Simulation summary

## Hg2SnPbP4 (I-4)
vdW-DF-C09 results
remark: without LO-TO splitting
top optical phonon: 331 cm⁻¹

## indium gallium aluminum arsenide (InGaAlAs3) (Cm, #8)
LDA results
volume: 23.8 Å³ per atom

## ordered MgS0.8Te0.2 (I-4m2, #119), +1.5% (001) biaxial strain
mBEEF results
volume: 24.7 Å³ per atom

## ruthenium dinitride (Pnnm, #58)
HSEsol results
volume: 8.6 Å³ per atom

## Zn5MgS4Se2 (P3m1, #156)
r²SCAN results
energy of formation: -1.02 eV per atom

## scandium bismuth oxide (ScBiO3) (Cc, #9), ε_biax = +3% in the (100) plane, all other strains zero
PBEsol results
calculated smallest direct gap: 2.990 eV

## cadmium tin sulfide (Cd4SnS5) (I4/mmm, #139), at 2 GPa
PBEsol results
remark: without LO-TO splitting
top optical phonon: 273 cm⁻¹

## Y-Ru-Zn compound Y2RuZn2 (I4/mmm, #139)
PET-OMat-S (machine-learned potential) results
elastic constant C44: 32.27 GPa
Poisson's ratio (Hill average): 0.319
longitudinal speed of sound in a polycrystal: 4.070 km/s
transverse speed of sound in a polycrystal: 2.099 km/s
elastic Debye temperature: 255.9 K

## Ru-Al compound RuAl5 (I4/mcm, #140)
SevenNet-l3i5 (machine-learned potential) results
lowest optical phonon at the zone centre (negative if imaginary): 89.89 cm⁻¹

## Hf-Nb compound HfNb5 (Cmmm, #65)
PET-OMat-S (machine-learned potential) results
lowest optical phonon at the zone centre (negative if imaginary): 93.85 cm⁻¹

## GeSbS3 (R3m)
r2SCAN+rVV10 results
energy of formation: -0.25 eV per atom

## Ga2Se2S (Cm, #8)
optB88-vdW results
remark: doubtful: it includes the strain energy of another functional's geometry
energy of formation: -0.62 eV per atom

## Ti-Ir-Pt compound TiIr4Pt (F-43m, #216)
r²SCAN results
volume: 15.6 Å³ per atom

## Ti-In compound Ti3In (Pm-3n, #223)
PBEsol results
energy of formation: -0.17 eV per atom

## MgO2 (Pa-3), -1.5% biaxial strain in the (001) plane
HSE06 results
calculated smallest direct gap: 6.528 eV
observed: MgO2 (Pa-3): optical gap = 4.41 eV (nanostructure, UV-Vis absorption)

## TaRhIr2 (P4/mmm)
LDA (VWN) results
calculated band gap: 0.00 eV

## lithium radium antimonide (Li4RaSb2) (R-3m, #166), -0.5% (0001) biaxial strain
PET-MAD-S 1.6 (machine-learned potential) results
lowest optical phonon at the zone centre (negative if imaginary): 45.60 cm⁻¹

## lanthanum yttrium molybdenum nitride (LaYMo2N6) (Pm, #6)
PBEsol results
calculated band gap: 1.17 eV

## strontium manganese antimonide (SrMn2Sb2) (P-3m1, #164), -2% (0001) biaxial strain
HSE06 results
remark: not the ground state; doubtful: it relaxed to a cell whose proportions differ from the given one's by over 8%
density of states within about 0.2 eV of the Fermi level: 0.048 states/eV per atom
spin polarisation near the Fermi level: -47.61 %
largest spin moment on one atom: 4.668 μB
energy relative to the unstrained cell: 7.221 meV/atom
mean in-plane stress, positive in tension: -2.035 GPa

## LiCa4B3N6 (Im-3m)
PBEsol results
remark: without LO-TO splitting
top optical phonon: 1734 cm⁻¹

## Al2BP3 (Imm2, #44), +2.25% (001) biaxial strain
r²SCAN results
volume: 17.8 Å³ per atom

## Bi4S4Br2ICl (Fmm2, #42)
HSE06+D3 results
highest zone-centre vibration of the computed cell: 289.7 cm⁻¹

## Mg5Se2STe2 (Cm, #8)
HSE06 results
remark: doubtful: it includes the strain energy of another functional's geometry
energy of mixing from Mg5Se3Te2 and Mg5S3Te2 in the Imm2 structure: 1.632 meV/atom

## cesium rubidium zinc antimonide (CsRbZn2Sb2) (P-3m1, #164)
PBEsol results
lowest optical phonon at the zone centre (negative if imaginary): 33.95 cm⁻¹
mean lattice thermal conductivity at 300 K: 1.917 W/(m K)
lattice thermal conductivity across the c axis at 300 K: 2.504 W/(m K)
lattice thermal conductivity along the c axis at 300 K: 0.742 W/(m K)
mean lattice thermal conductivity at 300 K with a single isotope of each element: 1.951 W/(m K)